Simulation summary

RbScF2BrCl (No. 139) by DFT (LDA) -> excess enthalpy over a mechanical mixture of P4/mmm RbScF2Cl2 and P4/mmm RbScF2Br2 5.585 meV atom⁻¹
NbAs (I41md), +1% biaxial strain in the (110) plane by CHGNet 0.3.0 (machine-learned potential) (remark: without LO-TO splitting) -> highest Γ-point phonon frequency 172 1/cm; vs observed: unstrained NbAs (non-centrosymmetric body-centred tetragonal (NbAs type), I41md): highest zone-centre phonon = 268.2 cm⁻¹ (single crystal, 300 K, polarized micro-Raman)
V2TiReS8 (Pmm2) by rVV10 -> net spin moment 0.10 Bohr magnetons per atom
BePb4S5 (No. 166) by hybrid DFT (HSE06) -> ΔH_f -0.43 eV atom⁻¹
MoVS3Te (No. 156) by rVV10 -> bulk modulus K 50 GPa
LaCd2 (No. 191) by DFT (r2SCAN) -> lattice parameter along the a axis 5.100 angstrom, c-axis lattice parameter 3.560 angstrom, density 7.531 g/cm³, mean nearest-neighbor separation 3.110 angstrom, average distance between Cd and its 3 nearest neighbours 2.945 angstrom
barium zinc oxysulfide (No. 63) by PET-MAD-S 1.6+D3(BJ) (machine-learned potential) -> volume per atom 19.2 Å^3/atom; vs observed: volume = 19.47 Å³/atom (240 K, diffraction)
MnNiO2 (Cmmm), at 12 GPa by DFT-PBEsol -> lowest optical phonon frequency at Γ (imaginary shown as negative) -61.02 1/cm
Sr2Au2InAg (No. 1) by DFT-PBEsol -> density of electronic states g(E) within roughly 0.4 eV on either side of the Fermi level 0.525 states/eV per atom, maximum phonon frequency at Γ (simulation cell) 147.5 1/cm, excess enthalpy over a mechanical mixture of C2/m SrAuAg and C2/m SrAuIn 13.65 meV atom⁻¹
Cd4S2SeTe (C2/m) by optPBE-vdW -> volume per atom 23.9 Å^3/atom
SrCaMnSeO6 (No. 82) by PBEsol+DMFT (remark: not the ground state) -> largest long-lived d-shell local moment in the paramagnetic state 3.136 μ_B, largest unscreened (instantaneous) d-shell local moment 3.334 μ_B
FrRb2I2Br (No. 8) by PET-MAD-S 1.6 (machine-learned potential) -> arithmetic mean of the Voigt and Reuss shear moduli 4.92 GPa, Young's modulus E in the Hill approximation 12.57 GPa, maximum phonon frequency at Γ (simulation cell) 88.05 1/cm, excess enthalpy over a mechanical mixture of P-3m1 FrRb2Br3 and P-3m1 FrRb2I3 4.156 meV atom⁻¹, VRH Poisson's ratio 0.279, isotropic aggregate V_P 2.023 km/s
AgZn2GaTe4 (No. 121) by HSEsol+SOC -> calculated smallest direct gap 1.282 eV
Mo6CoCu (Pm-3) by DFT (r2SCAN) -> net spin moment 0.28 Bohr magnetons per atom
ordered Mo0.25W0.75N2 (No. 187) by r2SCAN+rVV10+SOC -> electron band mass 0.54 m_0
ZnAlAsS (No. 160) by DFT-PBEsol -> elastic stiffness constant C13 40.38 GPa, elastic stiffness constant C33 141.4 GPa, elastic stiffness constant C44 32.28 GPa, VRH Poisson's ratio 0.283, isotropic aggregate V_P 5.573 km/s, speed of sound (shear waves, polycrystal) 3.064 km/s
Y2PdAg (No. 225) by MACE-MPA-0 (machine-learned potential) (remark: without LO-TO splitting) -> highest Γ-point phonon frequency 121 1/cm
Cu2GaScS4 (No. 121) by DFT (LDA) -> ΔH_f -0.97 eV atom⁻¹
CdScS2 (No. 166), lattice fixed to that of MgScS2 by DFT (LDA) -> lowest optical phonon frequency at Γ (imaginary shown as negative) 125.8 1/cm
HfPd6Cd (No. 123) by DFT-PBEsol -> volume per atom 15.5 Å^3/atom
In3GaB2Sb6 (No. 156) by DFT (LDA) (remark: doubtful: it includes the strain energy of another functional's geometry) -> ΔH_f 0.28 eV atom⁻¹
V (Im-3m), +1.5% uniaxial strain along [111], other dimensions held by DFT-PBEsol -> bulk resistivity at room temperature 25.9 μΩ·cm; vs observed: unstrained V (bcc, Im-3m): resistivity = 20.1 μΩ cm (300 K, recommended, pure, corrected for thermal expansion)
Ca3SeO6 (No. 148) by rev-vdW-DF2 (remark: doubtful: it includes the strain energy of another functional's geometry) -> ΔH_f -2.38 eV atom⁻¹
PdPtIn2 (No. 225) by hybrid DFT (HSE06) -> ΔH_f -0.68 eV atom⁻¹
BeCdGe2As4 (No. 121) by DFT-PBEsol -> volume per atom 22.1 Å^3/atom
MgAgZn (No. 187) by DFT-PBEsol -> ΔH_f -0.15 eV atom⁻¹
Mg5PdIn (No. 123) by SG4 -> density of electronic states g(E) within roughly 0.2 eV on either side of the Fermi level 0.335 states/eV per atom
Zn6S2SeTe3 (No. 156) by PET-OMat-S (machine-learned potential) -> ΔH_f -0.57 eV atom⁻¹
beta1-trinickel silicide by GFN1-xTB (tight binding) -> volume per atom 12.7 Å^3/atom
SrAg2S2 (No. 141) by MS-PBEl -> electron band mass 0.27 m_0
Mg2Al2Se5 (No. 164) by PET-MAD-S 1.6+D3(BJ) (machine-learned potential) -> Tr(κ_L)/3 at 300 K 6.443 W/m·K, lattice thermal conductivity perpendicular to the c axis at 300 K 8.909 W/m·K, c-axis phonon thermal conductivity κ_ph at T = 300 K 1.510 W/m·K, directionally averaged lattice thermal conductivity at 300 K without isotope scattering 6.702 W/m·K
CoNiSi2 (No. 99) by DFT-PBEsol -> ρλ figure of merit for basal-plane transport 13.39 10⁻¹⁶ Ω m², ρ × λ parallel to the c axis 11.64 10⁻¹⁶ Ω m²